Computed values

Calculations on Cu2O4Ti (I4_1/a) with r2SCAN+U yield a cell volume per atom of 9.4 A^3/atom. With r2SCAN meta-GGA, we obtain for Ba2Ga7Zn (P-4m2) a shear modulus μ of 34 GPa and a Young's modulus (Y) of 83 GPa. With r2SCAN+rVV10, we obtain for AlAuTe2 (I-42d) a shear modulus μ of 20 GPa and a Young's modulus (Y) of 54 GPa. Calculations on AlN (P6_422) with r2SCAN meta-GGA yield a magnetic moment of 0.00 μB/atom. When AlLiO2 (P41212) is measured, the thermal conductivity is 13.5 W/(m K) (300 K, experimental value quoted from Ortiz et al.). Calculations on AlLiO2 (R-3m) (temperature: 300) with Boltzmann equation in PET-MAD, on a structure that the potential relaxed and DFT didn't yield a direction-averaged lattice thermal conductivity at 300 K from the phonon BTE with a machine-learning interatomic potential of 23.49 W/m·K, a phonon thermal conductivity in the direction of highest conductivity at 300 K from Boltzmann transport calculations with an ML potential of 29.97 W/m·K, a Boltzmann-transport lattice thermal conductivity κl along the poorest-conducting direction at 300 K from a machine-learned force field of 10.53 W/m·K, an anisotropy factor κ_lat(max)/κ_lat(min) at T = 300 K from the BTE with MLIP force constants of 2.85, an average isotopically pure lattice thermal conductivity at 300 K (BTE, machine-learning potential) of 24.48 W/m·K and a phonon ⟨Γ/ω⟩ at 300 K (MLIP, BTE) of 1.45 %. Experimentally, AlGa3N4 (alloy, P63mc) has a band gap of 3.95 eV (film, 106 nm, 300 K, spectroscopic ellipsometry). With HSE06 hybrid DFT, we obtain for AlGa3N4 (I-42m) a computed band gap of 3.63 eV. Calculations on BiTeY (I4/mmm) with r2SCAN+rVV10 yield a cell volume per atom of 29.6 A^3/atom. With r2SCAN, with independent particles, we obtain for Al2C2Ca (P-3m1) (gap: own, wavelength: 193, period: 100, width: 30, height: 150) a refractive index n of the film at 193 nm of 2.86 and a k (film, λ = 193 nm) of 1.89. Calculations on AuPRa2 (Fm-3m) (temperature: 600, bands: hse06, carriers: electrons, doping: 19) with r2SCAN's bands fitted to HSE06's (with spin-orbit coupling) yield an energy gap Eg of the band structure used, at the HSE06+SOC level of 1.05 eV. Calculations on Sn13O24 (P42/m) (gap: G0W0, wavelength: 589, thickness: 500) with G0W0@r2SCAN yield a computed G0W0 band gap used for the scissor correction of the spectrum of 1.46 eV and a bandgap calculated with G0W0 of 1.46 eV. Calculations on Ba(N3)F (P63/mmc) with HSE06 hybrid DFT yield a computed band gap of 5.00 eV. Calculations on GdNi2RuSb3Zr2 (P3m1) with HSE06 hybrid DFT yield a computed minimum direct energy gap of 0.84 eV.